First-principles data

Task: estimate the r²SCAN result for chromium-site rhenium in hexagonal Rb3Cr2Cl9 in P63/mmc, #194 (1/4 substitution).
Answer: cell parameter a 7.052 Å, unit-cell edge length c 17.68 Å, mean dopant–neighbour distance over the 6 closest atoms 2.396 Å and change in average atomic volume 0.237 %

Q: What does GGA-PBEsol give for GaNbO4 in Cmmm?
A: The cell parameter a is 6.480 Å, the lattice parameter b is 6.690 Å, the unit-cell edge length c is 3.013 Å, the calculated density is 5.762 g/cc, the mean nearest-neighbour (NN) spacing is 1.975 Å and the smallest interatomic separation is 1.970 Å.

Q: What does GGA-PBEsol give for manganese-site gallium in rhombohedral MnS in R-3m, #166 (1/14 substitution)?
A: The cell parameter a is 3.560 Å, the unit-cell edge length c is 8.722 Å, the mean dopant–neighbour distance over the 6 closest atoms is 2.531 Å and the change in average atomic volume is 0.123 %.

Task: estimate the r²SCAN result for oxygen-site nitrogen (next to 1 Si) in sillimanite (Al2SiO5) (1/20 substitution).
Answer: cell parameter a 7.697 Å, lattice parameter b 5.777 Å, unit-cell edge length c 7.541 Å, average distance from the dopant atom to the nearest neighboring atom 1.708 Å and change in average atomic volume 1.085 %

In the lab, InN (P63mc) shows a = 3.545, c = 5.703 Å (wurtzite) and a density of 6.78 g/cm³ (wurtzite).
Q: What does GGA-PBE give for wurtzite InN in P63mc?
A: The cell parameter a is 3.575 Å, the unit-cell edge length c is 5.778 Å, the calculated density is 6.690 g/cc, the mean nearest-neighbour (NN) spacing is 2.180 Å and the smallest interatomic separation is 2.180 Å.

Task: estimate the GGA-PBEsol result for nitrogen-site silicon (next to 4 Al and 2 Sc) in monoclinic ordered Sc0.6Al0.4N in C2/m, #12 (1/15 substitution).
Answer: cell parameter a 10.42 Å, lattice parameter b 3.101 Å, unit-cell edge length c 7.612 Å, mean dopant–neighbour distance over the 6 closest atoms 2.387 Å and change in average atomic volume 6.052 %

Task: estimate the PBE+D3(BJ) result for trigonal Pt3Se4Te2 in P-3m1, #164.
Answer: cell parameter a 3.875 Å and unit-cell edge length c 14.69 Å

Task: estimate the GGA-PBE result for Sc substituting for Lu in LuNi2 Laves phase in Fd-3m (25% Sc).
Answer: cell parameter a 7.049 Å, mean dopant–neighbour distance over the 16 closest atoms 2.942 Å and change in average atomic volume -1.784 %

Q: What does GGA-PBE give for silicon-site vanadium in B2 SiRu (1/16 substitution)?
A: The cell parameter a is 2.941 Å, the mean dopant–neighbour distance over the 8 closest atoms is 2.571 Å and the change in average atomic volume is 0.407 %.

Task: estimate the PBE+D3(BJ) result for bromine-site tellurium in tetragonal CuBrI in P-4m2, #115 (1/8 substitution).
Answer: cell parameter a 3.861 Å, unit-cell edge length c 11.33 Å, mean dopant–neighbour distance over the 2 closest atoms 2.519 Å and change in average atomic volume -0.903 %

Task: estimate the GGA-PBEsol result for Al substituting for In (next to 3 In and 11 Li) in Li5In4 in P-3m1 (1 in 16).
Answer: cell parameter a 4.694 Å, unit-cell edge length c 8.755 Å, mean dopant–neighbour distance over the 14 closest atoms 3.060 Å and change in average atomic volume -0.969 %

Task: estimate the GGA-PBEsol result for monoclinic ordered Ge0.1Si0.9 in Cm, #8.
Answer: cell parameter a 6.679 Å, lattice parameter b 19.29 Å and unit-cell edge length c 3.857 Å

In the lab, Bi2Se3O10 (C2/c) shows b = 7.438 Å (single crystal, 173 K, single-crystal X-ray diffraction, on the paper's own axes).
Q: What does GGA-PBE give for Bi2Se3O10 in C2/c?
A: The cell parameter a is 16.17 Å, the lattice parameter b is 7.881 Å and the unit-cell edge length c is 8.114 Å.

Task: estimate the rev-vdW-DF2 result for Bi substituting for Sb in Ge2SbGaTe5 in P3m1 (1 in 4).
Answer: cell parameter a 4.210 Å, unit-cell edge length c 16.77 Å, mean dopant–neighbour distance over the 6 closest atoms 3.145 Å and change in average atomic volume 0.733 %

In experiments on NaTaO3 (P4/mbm), a = 5.508, c = 3.882 Å (tetragonal perovskite, powder, sol-gel, 50 nm crystallites, X-ray diffraction).
Q: What does LDA give for tetragonal NaTaO3 in P4/mbm, #127?
A: The cell parameter a is 5.427 Å and the unit-cell edge length c is 3.936 Å.

Task: estimate the PBE+D3(BJ) result for trigonal NbWSe3Te in P3m1, #156.
Answer: cell parameter a 3.391 Å and unit-cell edge length c 13.01 Å

Q: What does PBE+D3(BJ) give for tellurium-site antimony in trigonal PtTe2 in P-3m1, #164 (Sb doping level: 8.33%)?
A: The cell parameter a is 4.046 Å, the unit-cell edge length c is 5.087 Å, the mean dopant–neighbour distance over the 3 closest atoms is 2.697 Å and the change in average atomic volume is -0.499 %.

Q: What does LDA give for orthorhombic InGa2Al2P5 in Imm2, #44?
A: The cell parameter a is 3.887 Å, the lattice parameter b is 3.891 Å and the unit-cell edge length c is 27.53 Å.

Task: estimate the r2SCAN+D3(BJ) result for In substituting for Zr in HfZrSe3Te in Pm (1 in 4).
Answer: cell parameter a 6.436 Å, lattice parameter b 3.797 Å, unit-cell edge length c 6.633 Å, mean dopant–neighbour distance over the 6 closest atoms 2.796 Å and change in average atomic volume 0.266 %

Q: What does r²SCAN give for Ta substituting for Nb in TiNbRu4Al2 in R-3m (1 in 4)?
A: The cell parameter a is 4.316 Å, the unit-cell edge length c is 21.13 Å, the mean dopant–neighbour distance over the 8 closest atoms is 2.643 Å and the change in average atomic volume is -0.026 %.

Task: estimate the GGA-PBEsol result for rhombohedral RuCoAl4 in R-3m, #166.
Answer: cell parameter a 4.035 Å and unit-cell edge length c 19.83 Å

Task: estimate the r²SCAN result for hafnium-site lead (site 2 of 3) in trigonal Hf3CN2 in P-3m1, #164 (Pb doping level: 16.7%).
Answer: cell parameter a 3.265 Å, unit-cell edge length c 17.20 Å, mean dopant–neighbour distance over the 6 closest atoms 2.868 Å and change in average atomic volume 11.98 %

Experimentally, SnSe (Fm-3m) has a = 6.02 Å (cF8).
Q: What does GGA-PBE give for rock-salt SnSe in Fm-3m?
A: The cell parameter a is 6.050 Å.

Q: What does GGA-PBEsol give for monoclinic ordered Hf0.5Zr0.5N in C2/m, #12?
A: The cell parameter a is 10.60 Å, the lattice parameter b is 3.197 Å, the unit-cell edge length c is 5.547 Å, the calculated density is 10.69 g/cc, the mean nearest-neighbour (NN) spacing is 2.245 Å and the interaxial angle β in the conventional cell is 100.1 deg.

Task: estimate the GGA-PBEsol result for monoclinic Ti3CN2 in C2/m, #12.
Answer: cell parameter a 5.179 Å, lattice parameter b 8.992 Å and unit-cell edge length c 2.994 Å

Q: What does PBE+D3(BJ) give for trigonal TaSnSe4 in P-3m1, #164?
A: The cell parameter a is 3.643 Å and the unit-cell edge length c is 12.13 Å.

Task: estimate the GGA-PBEsol result for monoclinic GaAl5Sb6 in Pm, #6.
Answer: cell parameter a 7.539 Å, lattice parameter b 4.361 Å, unit-cell edge length c 10.66 Å, calculated density 4.429 g/cc, mean nearest-neighbour (NN) spacing 2.663 Å and interaxial angle β in the conventional cell 90.06 deg

Q: What does PBE+D3(BJ) give for selenium-site antimony (site 1 of 3) in trigonal In3GaSe3S in P3m1, #156 (1/12 substitution)?
A: The cell parameter a is 3.926 Å, the unit-cell edge length c is 16.66 Å, the mean dopant–neighbour distance over the 3 closest atoms is 2.829 Å and the change in average atomic volume is 0.858 %.

Q: What does PBE+D3(BJ) give for aluminum-site lead in trigonal AlBNP in P3m1, #156 (1/9 substitution)?
A: The cell parameter a is 3.190 Å, the unit-cell edge length c is 6.425 Å, the mean dopant–neighbour distance over the 3 closest atoms is 2.070 Å and the change in average atomic volume is 1.143 %.

Q: What does GGA-PBEsol give for nickel-site gold (next to 6 Si) in orthorhombic WNiSi in Amm2, #38 (Au doping level: 25%)?
A: The cell parameter a is 7.662 Å, the lattice parameter b is 4.872 Å, the unit-cell edge length c is 8.315 Å, the mean dopant–neighbour distance over the 6 closest atoms is 2.445 Å and the change in average atomic volume is 6.170 %.

Q: What does r²SCAN give for BiSbSeTe2 in Cm?
A: The cell parameter a is 21.36 Å, the lattice parameter b is 4.278 Å, the unit-cell edge length c is 7.426 Å, the calculated density is 6.567 g/cc, the mean nearest-neighbour (NN) spacing is 2.915 Å and the interaxial angle β in the conventional cell is 97.59 deg.

Task: estimate the GGA-PBE result for Pb substituting for Sr in Sr2HfTiO6 in I4/m (1 in 6).
Answer: cell parameter a 5.678 Å, unit-cell edge length c 8.140 Å, mean dopant–neighbour distance over the 12 closest atoms 2.876 Å and change in average atomic volume 0.327 %